LuSc3Ti2Co6 (space group Cm) / PBEsol / ρ_calc: 7.365 g/cm3 / average distance from each atom to its closest neighbor: 2.551 Å / cell length a: 8.688 Å / b: 6.053 Å / unit cell dimension c: 6.863 Å / interaxial angle β in the conventional cell: 108.5 °
MgK2SiS4 (space group I-42m, tetragonal) / r²SCAN / ρ_calc: 2.288 g/cm3 / average distance from each atom to its closest neighbor: 2.442 Å / cell length a: 7.717 Å / unit cell dimension c: 6.309 Å / average distance between K and its 14 nearest neighbours: 3.454 Å
Zn2MgSb2 (space group P-3m1, trigonal) / r²SCAN / ρ_calc: 5.649 g/cm3 / average distance from each atom to its closest neighbor: 2.770 Å / cell length a: 4.333 Å / unit cell dimension c: 7.206 Å / average distance from the Sb site to its 7 nearest neighbors: 2.852 Å
SnSi5N8 (space group Pm) / r²SCAN / ρ_calc: 3.896 g/cm3 / average distance from each atom to its closest neighbor: 1.748 Å / cell length a: 7.718 Å / b: 2.985 Å / unit cell dimension c: 7.854 Å / interaxial angle β in the conventional cell: 119.0 °
CdHfZn4 (space group P6/mmm) / r²SCAN / ρ_calc: 9.169 g/cm3 / average distance from each atom to its closest neighbor: 2.646 Å / cell length a: 4.329 Å / unit cell dimension c: 6.164 Å / average distance from the Cd site to its 14 nearest neighbors: 3.017 Å
In2MoZr3C2 (space group P3m1, trigonal) / r²SCAN / ρ_calc: 7.463 g/cm3 / average distance from each atom to its closest neighbor: 2.452 Å / cell length a: 3.306 Å / unit cell dimension c: 14.65 Å / average distance from the Mo site to its 3 nearest neighbors: 2.171 Å
Ba2ErBiO6 (space group Fm-3m) / PBEsol / ρ_calc: 7.954 g/cm3 / average distance from each atom to its closest neighbor: 2.294 Å / cell length a: 8.544 Å / average distance from the Bi site to its 6 nearest neighbors: 2.104 Å
NbW3GeSi7 (space group P4mm, tetragonal) / PBEsol / ρ_calc: 9.170 g/cm3 / average distance from each atom to its closest neighbor: 2.614 Å / cell length a: 3.222 Å / unit cell dimension c: 15.94 Å / average distance from the Nb site to its 10 nearest neighbors: 2.687 Å
C15 Cr2Zr (space group Fd-3m, cubic) / r²SCAN / ρ_calc: 7.268 g/cm3 / average distance from each atom to its closest neighbor: 2.652 Å / cell length a: 7.093 Å / average distance from the Zr site to its 16 nearest neighbors: 2.973 Å [experiment: a = 7.207 Å (C15 Cu2Mg type, high-temperature phase); Cr2Zr (phase not stated): density = 6.8 g/cm³]
argyrodite Li6PO5Cl / HSE06 / ρ_calc: 2.255 g/cm3 / average distance from each atom to its closest neighbor: 1.846 Å / cell length a: 8.212 Å / average distance from the Cl site to its 12 nearest neighbors: 2.907 Å [experiment: a = 8.223 Å (X-ray diffraction)]
CaRb2ClI3 (space group Immm, orthorhombic) / r²SCAN / ρ_calc: 3.388 g/cm3 / average distance from each atom to its closest neighbor: 3.136 Å / cell length a: 5.323 Å / b: 6.087 Å / unit cell dimension c: 18.97 Å / average distance between Rb and its 9 nearest neighbours: 3.958 Å
La2CaGeO (space group P4/mmm, tetragonal) / r²SCAN / ρ_calc: 5.748 g/cm3 / average distance from each atom to its closest neighbor: 2.623 Å / cell length a: 5.010 Å / unit cell dimension c: 4.679 Å / average distance from the Ge site to its 12 nearest neighbors: 3.466 Å
BiLi2Rb4Sb (space group Amm2, orthorhombic) / HSE06 / ρ_calc: 3.508 g/cm3 / average distance from each atom to its closest neighbor: 3.228 Å / cell length a: 6.570 Å / b: 11.17 Å / unit cell dimension c: 8.853 Å / average distance between Bi and its 2 nearest neighbours: 2.749 Å
ZrLiAsO5 (space group C2/c, monoclinic) / r²SCAN / ρ_calc: 3.918 g/cm3 / average distance from each atom to its closest neighbor: 1.774 Å / cell length a: 7.827 Å / b: 8.227 Å / unit cell dimension c: 7.616 Å / interaxial angle β in the conventional cell: 119.0 °
Cu2Ru4NbTa (space group I4/mmm, tetragonal) / r²SCAN / ρ_calc: 11.95 g/cm3 / average distance from each atom to its closest neighbor: 2.671 Å / cell length a: 5.568 Å / unit cell dimension c: 7.220 Å / average distance from the Cu site to its 12 nearest neighbors: 2.709 Å
In3Zn2 (space group P-3m1, trigonal) / r²SCAN / ρ_calc: 6.885 g/cm3 / average distance from each atom to its closest neighbor: 2.801 Å / cell length a: 4.469 Å / unit cell dimension c: 6.628 Å / average distance from the Zn site to its 11 nearest neighbors: 3.156 Å
CoMn2CrTa2 (space group C2/m, monoclinic) / PBEsol / ρ_calc: 12.68 g/cm3 / average distance from each atom to its closest neighbor: 2.478 Å / cell length a: 8.039 Å / b: 4.716 Å / unit cell dimension c: 4.805 Å / interaxial angle β in the conventional cell: 123.1 °
PtCo3Mg4Sb4 (space group P-43m, cubic) / r²SCAN / ρ_calc: 7.067 g/cm3 / average distance from each atom to its closest neighbor: 2.595 Å / cell length a: 6.079 Å / average distance between Co and its 8 nearest neighbours: 2.613 Å / average distance between Pt and its 8 nearest neighbours: 2.698 Å
PtSTe (space group F-43m) / r²SCAN / ρ_calc: 7.797 g/cm3 / average distance from each atom to its closest neighbor: 2.503 Å / cell length a: 10.65 Å / average distance from the Pt site to its 3 nearest neighbors: 2.420 Å
Ga4Al3PAs6 (space group R3m) / r²SCAN / ρ_calc: 4.439 g/cm3 / average distance from each atom to its closest neighbor: 2.434 Å / cell length a: 3.990 Å / unit cell dimension c: 68.41 Å / average distance from the Ga site to its 4 nearest neighbors: 2.445 Å
CsHg4P2As (space group P4/mmm) / r²SCAN / ρ_calc: 8.104 g/cm3 / average distance from each atom to its closest neighbor: 2.832 Å / cell length a: 4.641 Å / unit cell dimension c: 10.20 Å / average distance from the Hg site to its 4 nearest neighbors: 2.771 Å
Bi2AuGa (space group R3m, rhombohedral) / r²SCAN / ρ_calc: 8.854 g/cm3 / average distance from each atom to its closest neighbor: 2.746 Å / cell length a: 4.413 Å / unit cell dimension c: 22.84 Å / average distance from the Au site to its 4 nearest neighbors: 2.780 Å
LiScSSe (space group R3m, rhombohedral) / r²SCAN / ρ_calc: 3.181 g/cm3 / average distance from each atom to its closest neighbor: 2.479 Å / cell length a: 3.813 Å / unit cell dimension c: 20.27 Å / average distance from the Li site to its 4 nearest neighbors: 2.553 Å
RhIr5Si4 (space group C2/m, monoclinic) / r²SCAN / ρ_calc: 13.91 g/cm3 / average distance from each atom to its closest neighbor: 2.411 Å / cell length a: 12.33 Å / b: 3.987 Å / unit cell dimension c: 6.896 Å / interaxial angle β in the conventional cell: 124.0 °